DFT results

NbW₃S₃Se₅ [P3m1, trigonal] (pressurized to 1 GPa) was studied in HSE06+D3(BJ), where its theoretical band gap equals 0.0 eV.

Within GGA-PBEsol, BaCa₂Al₂Ga₂ [R-3m, rhombohedral] is found to have a theoretical band gap of 0.0 eV.

Si2HCl5 [P21/c] was studied in HSE06+D3, where its theoretical band gap equals 6.1 eV.

Within vdW-DF, Ag₂CuAu₃ [P3m1, trigonal] is found to have a theoretical band gap of 0.0 eV.

Within revM11, C₂H₆Mg [P2₁/c, monoclinic] is found to have a theoretical band gap of 8.9 eV.

Cr₂WCo₅ [Cmmm, orthorhombic] was studied in HSE (remark: doubtful: the cell isn't fully relaxed), where its theoretical band gap equals 0.0 eV.

SnPb₅Se₃TeS₂ [Cm, monoclinic] was studied in optB88-vdW, where its theoretical band gap equals 0.3 eV.

In₄Sn₃PbTe₄ [Pm, monoclinic] was studied in rVV10, where its theoretical band gap equals 0.0 eV.

Within AM05, Ni₃Fe [Pmmn, orthorhombic] is found to have a theoretical band gap of 0.0 eV.

Within r²SCAN, Mg₃La₃NiPd₂ [P-62m, hexagonal] (under biaxial strain of +2% in the (10-10) plane) is found to have a theoretical band gap of 0.0 eV.

Experimentally, C18H10Cl2O2S2 (P-1) at ambient pressure has an optical gap of 2.08 eV (295 K, optical spectroscopy). C₁₈H₁₀Cl₂O₂S₂ [P-1, triclinic] (pressurized to 1.5 GPa) was studied in HSE06+D3(BJ), where its theoretical band gap equals 1.9 eV.

Experimentally, unstrained MgTa2O6 (P42/mnm) has a band gap of 4.28 eV (absorption edge in optical transmission). MgTa2O6 [P42/mnm] (+3% uniaxial strain along [110]) was studied in vdW-DF3-opt1, where its theoretical band gap equals 2.9 eV.

HfZr₆In [Cmmm, orthorhombic] (ordered P4/mmm structure) was studied in r²SCAN, where its theoretical band gap equals 0.0 eV.

Na2MnTeO6 [R3] (no spin) was studied in GGA-PBEsol, where its theoretical band gap equals 0.0 eV.

As measured, Ag2O (Pn-3m) has a band gap of 1.2 eV (300 K). Within DFT-LDA, Ag2O [P42/mnm] is found to have a theoretical band gap of 0.0 eV.

CdSc₂CSn [P4/mmm, tetragonal] was studied in HSE, where its theoretical band gap equals 0.0 eV.

Within DD-r2SCANH, C4H12I4N2 [P-1] (at 6 GPa) is found to have a theoretical band gap of 3.0 eV.

Within HSE06+D3, CdSbO₂F [P2₁/m, monoclinic] (under uniaxial strain of +1% in the [010] direction) is found to have a theoretical band gap of 3.1 eV.

ordered Cd₀.₅Hg₀.₅Te₀.₇₅S₀.₂₅ [P1, triclinic] (under uniaxial strain of -1% in the [001] direction) was studied in GGA-PBEsol (remark: doubtful: it relaxed to a cell whose proportions differ from the given one's by over 8%), where its theoretical band gap equals 0.0 eV.

Within optB88-vdW, YCuSi [P4/nmm, tetragonal] (pressurized to 3 GPa) is found to have a theoretical band gap of 0.0 eV.

Within r²SCAN, Hf₂Ni₃Si₄ [P-3m1, trigonal] is found to have a theoretical band gap of 0.0 eV.

ZrCoGe [Pnma, orthorhombic] (+2% axial strain along [010] at fixed cross-section) was studied in HSE, where its theoretical band gap equals 0.0 eV.

BaScAuTe3 [Cmcm] (-0.8% biaxial strain in the (001) plane) was studied in HSE, where its theoretical band gap equals 0.9 eV.

BiAs₂InSe₂Te₄ [Pm, monoclinic] (under biaxial strain of +3% in the (001) plane) was studied in SCAN, where its theoretical band gap equals 0.2 eV.

Within WC, Rb₂InGaAs₂O [Cm, monoclinic] (pressurized to 2 GPa) is found to have a theoretical band gap of 1.0 eV.

Within PBEsol+DMFT, TiMoSe4 [Cmm2] (on the lattice of WMoSe4) is found to have a theoretical band gap of 0.0 eV.

Cs₂TlBiCl₆ [Fm-3m, cubic] was studied in GGA-PBEsol, where its theoretical band gap equals 1.8 eV.

CsMg₃ZnPAs₂ [Pmm2, orthorhombic] was studied in GW (G0W0 from r2SCAN), where its theoretical band gap equals 2.0 eV.

LiLa₂FeO₆ [R-3, rhombohedral] ((11-20) biaxial strain, ε_∥ = -3%, ε_⊥ = 0) was studied in HSE (remark: not the ground state), where its theoretical band gap equals 2.4 eV.

Within r²SCAN, AgCu₃Bi₃ [I4mm, tetragonal] is found to have a theoretical band gap of 0.0 eV.

In4GaP2As3 [Cm] was studied in HSE, where its theoretical band gap equals 0.8 eV.

LiAlHf₂O₆ [Pmm2, orthorhombic] (at the lattice parameters of LiAlTi₂O₆) was studied in GGA-PBEsol, where its theoretical band gap equals 2.7 eV.